Computed values

Al2GaP2As (#44) | PBEsol | a-axis length: 3.913 angstrom | lattice parameter b: 11.73 angstrom | lattice constant c: 5.527 angstrom
ScGe2SbTe5 (P3m1), Mg substituting for Sc, 1 in 4 | rev-vdW-DF2 | a-axis length: 4.216 angstrom | lattice constant c: 16.94 angstrom | average distance from the impurity site to the 6 nearest atoms: 2.976 angstrom | change in cell volume per atom: -0.553 %
Se3S (#144), As_S center, 1 out of 9 | PBEsol | a-axis length: 8.125 angstrom | lattice constant c: 4.939 angstrom | average distance from the impurity site to the 2 nearest atoms: 2.476 angstrom | change in cell volume per atom: -1.246 %
Hf3TiSe8, sheet | PBEsol | a-axis length: 3.657 angstrom | lattice parameter b: 12.65 angstrom | thickness excluding van der Waals radii: 3.208 angstrom
tantalum pentoxide (Ta2O5) (#65), N_O center (site 3 of 3), 1 out of 20 | PBE | a-axis length: 3.865 angstrom | lattice parameter b: 13.22 angstrom | lattice constant c: 3.895 angstrom | average distance from the impurity site to the 2 nearest atoms: 1.952 angstrom | change in cell volume per atom: 0.569 %
SnSi5C6 (P3m1), P substituting for C (site 6 of 6), 1 in 24 | LDA | a-axis length: 3.170 angstrom | lattice constant c: 15.63 angstrom | average distance from the impurity site to the 4 nearest atoms: 2.177 angstrom | change in cell volume per atom: 2.429 %
ordered W0.75Mo0.25B2 (#156) | PBEsol | a-axis length: 3.003 angstrom | lattice constant c: 13.91 angstrom
AuCu3-type lanthanum tristannide | PBEsol | a-axis length: 4.737 angstrom [measured: a = 4.774 Å (quoted from Gambino et al.)]
cubic strontium titanate (#221), Cr_Ti center, 1 out of 8 | PBE | a-axis length: 3.930 angstrom | average distance from the impurity site to the 6 nearest atoms: 1.938 angstrom | change in cell volume per atom: -0.878 %
alpha-NaAlO2 (R-3m) | PBEsol | a-axis length: 2.873 angstrom | lattice constant c: 15.90 angstrom | density ρ: 3.591 g/cm3 | average distance from each atom to its closest neighbor: 2.039 angstrom | minimum atomic pair distance r_min: 1.940 angstrom [measured: a = 2.868, c = 15.88 Å (α-NaFeO2 type), density = 3.61 g/cm³ (α-NaFeO2 type, high-pressure form, synthesised at 110 kbar and 900 C)]
niobium tungsten sulfide (NbWS4) (#160), Sb_Nb center, 1 out of 4 | PBE+D3(BJ) | a-axis length: 3.267 angstrom | lattice constant c: 35.76 angstrom | average distance from the impurity site to the 6 nearest atoms: 2.591 angstrom | change in cell volume per atom: 3.414 %
Cd3S2Se (#156), Mn_Cd center (site 5 of 6), 1 out of 18 | PBE | a-axis length: 4.235 angstrom | lattice constant c: 20.73 angstrom | average distance from the impurity site to the 4 nearest atoms: 2.523 angstrom | change in cell volume per atom: -0.926 %
C15 CaPt2 (Fd-3m) | r2SCAN | a-axis length: 7.658 angstrom [measured: a = 7.614 Å (MgCu2 type)]
GeBi2S2Te2 (#166) | PBE | a-axis length: 4.126 angstrom | lattice constant c: 39.37 angstrom | density ρ: 6.949 g/cm3 | average distance from each atom to its closest neighbor: 2.910 angstrom | minimum atomic pair distance r_min: 2.750 angstrom
ordered Si0.5Ge0.5 (#156) | PBE | a-axis length: 3.970 angstrom | lattice constant c: 9.716 angstrom
yttrium lutetium scandium oxide (Y2LuScO6) (#146), Cd_Y center (site 2 of 2), 1 out of 8 | PBE | a-axis length: 5.657 angstrom | lattice constant c: 14.78 angstrom | average distance from the impurity site to the 6 nearest atoms: 2.364 angstrom | change in cell volume per atom: 0.049 %
cadmium tin chloride (CdSn2Cl6) (#162) | PBEsol | a-axis length: 6.912 angstrom | lattice constant c: 5.979 angstrom | density ρ: 3.776 g/cm3 | average distance from each atom to its closest neighbor: 2.680 angstrom | average distance between Sn and its 6 nearest neighbours: 2.823 angstrom
wurtzite tin carbide (#186), Ga_Sn center, (0001)-oriented, in-plane biaxial strain of -0.75%, 1 of 18 sites doped | PBE | a-axis length: 3.564 angstrom | lattice constant c: 5.872 angstrom | average distance from the impurity site to the 4 nearest atoms: 2.093 angstrom | change in cell volume per atom: -0.384 %
Cd8S7Se (Cmmm), As substituting for S (site 2 of 3), 1 in 14 | r2SCAN | a-axis length: 7.776 angstrom | lattice parameter b: 22.07 angstrom | lattice constant c: 3.885 angstrom | average distance from the impurity site to the 6 nearest atoms: 2.767 angstrom | change in cell volume per atom: 0.720 %
Zr3C2N (#162) | PBEsol | a-axis length: 5.619 angstrom | lattice constant c: 5.449 angstrom | density ρ: 6.947 g/cm3 | average distance from each atom to its closest neighbor: 2.309 angstrom | minimum atomic pair distance r_min: 2.301 angstrom
W3MoS3Se5 (P3m1), Cl substituting for Se (site 4 of 5), 1 in 15 | PBE+D3(BJ) | a-axis length: 3.223 angstrom | lattice constant c: 25.04 angstrom | average distance from the impurity site to the 3 nearest atoms: 2.512 angstrom | change in cell volume per atom: -0.558 %
indium arsenide (InAs) (#156) | PBEsol | a-axis length: 4.298 angstrom | lattice constant c: 7.063 angstrom
ordered In0.5Ga0.5AlO3 (#164), Cd_Al center, 1 out of 8 | PBEsol | a-axis length: 3.205 angstrom | lattice constant c: 11.92 angstrom | average distance from the impurity site to the 5 nearest atoms: 2.090 angstrom | change in cell volume per atom: 3.331 %
lithium bismuthate (LiBiO3) (#148) | PBE | a-axis length: 5.534 angstrom | lattice constant c: 14.76 angstrom | density ρ: 6.716 g/cm3 | average distance from each atom to its closest neighbor: 2.116 angstrom | average distance between Bi and its 6 nearest neighbours: 2.151 angstrom